DFT results

Calculations on CCrHfN (P3m1, No. 156) with DFT (r2SCAN) (remark: not the ground state) yield a total magnetic moment per atom of 0.26 Bohr magnetons per atom.
With PBEsol+D3(BJ), we obtain for Al3As2GaP2 (Amm2, No. 38) a calculated band gap E_g of 1.12 eV.
Calculations on AgBiNi3Pb2 (Cm, No. 8) with DFT (PBEsol) yield a volume of 18.4 Å^3/atom.
Calculations on Ga2Te5 (digallium pentatelluride) (I4/m, No. 87) (+2% uniaxial strain along [100]) with GW (G₀W₀@HSE06) yield a calculated band gap E_g of 1.91 eV. Measurements on Ga2Te5 (I4/m) find a smallest direct gap of 1.36 eV (film, optical absorption corrected for scattering).